Calculated properties

formula	symmetry	case	experiment	functional	remark	result
TiSnBa2O6	#38	-	-	rigid-ion Morse (force field)	doubtful	cell volume per atom 13 Å^3/atom
ZrPt3S4Se4	P2/m	-	-	HSE06@PBE	-	computed lowest direct bandgap 1.123 eV
high quartz (SiO2)	-	(11-20) in-plane biaxial strain of +2%, no out-of-plane cell relaxation	unstrained SiO2 (amorphous, fused silica): band gap = 9.0 eV (298 K)	r²SCAN	-	computed bandgap energy 6.1 eV
GaScY2N4	#166	-	-	GGA-PBE	-	cell volume per atom 13 Å^3/atom
LiKTe	#129	-	-	HSE03	-	computed bandgap energy 3.0 eV
Ga3Al3NAs5	Pmm2	-	-	LDA	-	computed bandgap energy 0.5 eV
Pb2ZrTiO6	P4/mbm	-	-	GGA-PBEsol	-	heat of formation -2.5 eV per atom
Sn2Pb2Ti2Zr	#69	-	-	PET-MAD-S 1.6 (machine-learned potential)	without LO-TO splitting	highest optical phonon frequency at Γ 281 1/cm
K6NI3	Fm-3m	on the lattice of Tl6NI3	-	GGA-PBEsol	-	avg. NN distance rNN 2.947 Å; mean first-shell distance at the K site 2.570 Å
WOS	Cmmm	-1% uniaxial strain along [100]	-	GGA-PBE	-	cell volume per atom 15 Å^3/atom
Sr5Ge3H	I4/mcm	-	-	GGA-PBE	doubtful	DOS within ~0.4 eV of EF 0.478 states/eV per atom
Hf3Sc	#194	under uniaxial strain of +0.8% in the [0001] direction	-	PET-OMAD-S (machine-learned potential)	-	cell volume per atom 22 Å^3/atom
rock-salt MgSe	Fm-3m	-	MgSe (zincblende, F-43m): band gap = 4.0 eV	GW (G0W0 from PBE)	-	computed bandgap energy 2.8 eV
KBrF4	#140	-	a = 6.17, c = 11.1 Å (diffraction)	r²SCAN	-	a-axis lattice constant 6.142 Å; ρ 3.105 g/cc; avg. NN distance rNN 2.050 Å
GeSi3	#25	-	-	r²SCAN	doubtful	electron band mass 0.34 m_0
FeCoPt	P3m1	-	-	LDA	-	magnetic moment 1.5 Bohr magnetons per atom
SnSi7	P-43m	-	-	GGA-PBE	-	Voigt–Reuss–Hill shear modulus 53.60 GPa; E_VRH 131.0 GPa; single-crystal elastic constant C11 133.3 GPa; single-crystal elastic constant C12 51.30 GPa; single-crystal elastic constant C44 64.13 GPa
CoRu3	#44	under uniaxial strain of +3% in the [010] direction, other dimensions fixed	-	PBE+rVV10L	-	magnetic moment 0.2 Bohr magnetons per atom
Zn2SiO4	#55	-	Zn2SiO4 (willemite, R-3): formation enthalpy = -1644 kJ/mol (298 K)	AM05	doubtful: it includes the strain energy of another functional's geometry	heat of formation -1.9 eV per atom
Co2NiSe4	#227	-	-	GGA-PBEsol	-	heat of formation -0.4 eV per atom
3C-SiC	-	[001], [110] shear strain component = +4.5%	-	MEAM (force field)	-	strain energy 8.882 meV per atom; shearing stress 6.117 GPa
GaAlN2	P3m1	-1% uniaxial strain along [0001]	-	TPSS	-	computed bandgap energy 2.8 eV
wurtzite AlN	-	(0001) biaxial strain, ε = +2.4%	unstrained AlN (wurtzite, P63mc): band gap = 6.2 eV (298 K)	r²SCAN	-	computed bandgap energy 4.4 eV
Na3PS4	#114	P = 1.5 GPa	-	LDA	-	lowest zone-centre optic mode frequency (negative when imaginary) 14.98 1/cm; average high-frequency dielectric constant 4.719
Nb2LiNaO6	#146	(10-10) biaxial strain, ε = -0.5%	-	PET-OMAD-S (machine-learned potential)	-	cell volume per atom 11 Å^3/atom
GaInS2	#186	-	-	rVV10	-	heat of formation -0.7 eV per atom
PbMgSe2	#166	-	-	MACE-MPA-0 (machine-learned potential)	-	single-crystal elastic constant C44 34.36 GPa; Hill-averaged Poisson ratio 0.280; isotropic aggregate VP 3.714 km s⁻¹; speed of sound (shear waves, polycrystal) 2.052 km s⁻¹; Debye temperature from elastic constants 231.4 K
NaCl-type NaI	-	under uniaxial strain of -4.5% in the [111] direction	-	PBE+D3	-	direction-averaged hole mass mh (harmonic mean) 0.723 m_0; strain energy 3.851 meV per atom; uniaxial tensile stress (negative in compression) -0.807 GPa
ZrHfSr2O6	#83	-	-	MACE-MPA-0+D3(BJ) (machine-learned potential)	-	bulk modulus K 154 GPa
VLiSe2	#166	P = 6 GPa	-	r²SCAN	-	computed bandgap energy 0.0 eV
La2CoZrO6	Fm-3m	-	-	GGA-PBE	not the ground state; doubtful: the run may have ended in a false, metastable or unconverged electronic or spin state	DOS within ~0.2 eV of EF 0.566 states/eV per atom; spin polarization around the Fermi energy -71.07 %; largest on-site spin moment 2.453 Bohr magnetons
wurtzite CdTe	-	under uniaxial strain of +1.5% in the [1-100] direction	-	GGA-PBE	-	strain energy 0.975 meV per atom; uniaxial tensile stress (negative in compression) 0.577 GPa